Simulation summary

According to vdW-DF-C09, Ca2ZnWO6 (P2_1/c) has a mean atomic volume of 11.6 Å^3/atom. At the DFT-r2SCAN level, an antimony-for-tantalum substitution (Sb_Ta) in a sheet of TaSe2 (with 25% antimony) (remark: doubtful) shows an electronic density of states near the Fermi level (within about 0.4 eV) of 0.377 states/eV per atom. At the DFT-PBEsol level, the (110) face of Fe2PtPd (Pmmm) (d_slab = 8.7 Å) shows a magnetic moment per atom of 1.69 μB/atom. At the rSCAN level, the (110) face of Li3Au (Fm-3m) (d_slab = 13.2 Å) shows a vacuum work function of 3.22 eV. According to LAK, a silicon-for-antimony substitution (Si_Sb) (5-fold site) in Sb2SSeI2 (Pmn2_1) (substituted fraction x = 1/8) has a net spin magnetisation per cell of 1 Bohr magnetons and a maximum local spin moment of 0.242 Bohr magnetons. According to DFT-PBE, the (001) face of rutile VO2 (d_slab = 5.7 Å) has an electronic density of states near the Fermi level (within about 0.2 eV) of 0.492 states/eV per atom, a spin polarization P close to the Fermi level of 99.09 % and a maximum local spin moment of 0.854 Bohr magnetons. According to PBE+D3(BJ), a two-dimensional structure of ordered Sb2Se0.5S2.5 (Cm) (2-layer slab) has an average nearest-neighbor distance ⟨d_NN⟩ of 2.699 Å, a thickness between the outermost atoms of 15.81 Å and a mean interlayer d-spacing of 9.170 Å. At the DFT-PBEsol level, a neutral H interstitial in WMo2C3 (P-6m2) (24-atom cell, from the pure elements) shows an E_form of 0.47 eV. At the PET-OMAD-S (machine-learned potential) level, Cd6Se3TeS2 (Cm) shows a bulk elastic modulus of 52 GPa. According to rev-vdW-DF2, a two-dimensional structure of 2H-WTe2 (number of layers: 1) has a conduction band minimum below the vacuum level of 3.81 eV. At the PW91 level, the (10-10) face of LiGaS2 (P-3m1) (d_slab = 15.3 Å) shows a calculated minimum direct band gap of 1.526 eV. Experiment gives bulk LiGaS2 (orthorhombic Pna21) a band gap of 4.15 eV (single crystal, optical absorption). At the HSE03 level, HgMg3S2Se2 (P3m1) shows a calculated maximum gap around the Fermi energy of 1.917 eV and a calculated HOMO-LUMO gap of 1.917 eV. According to DFT-r2SCAN, the (100) face of laurionite-type HPbOBr (d_slab = 10.9 Å) has a valence band maximum below the vacuum level of 6.82 eV. According to DFT-r2SCAN, a boron-for-silicon substitution (B_Si) in zinc-blende SiC (substituted fraction x = 1/16) (remark: doubtful: it includes the strain energy of another functional's geometry) has a substitution energy of 2.62 eV. At the DFT-r2SCAN level, the (11-20) face of ordered InAs0.5P0.5 (P3m1) (d_slab = 6.3 Å) shows a specific surface energy of 0.61 J m-2. At the HSE06@PBE level, Li2NbBiO6 (R-3) shows a calculated minimum direct band gap of 3.231 eV.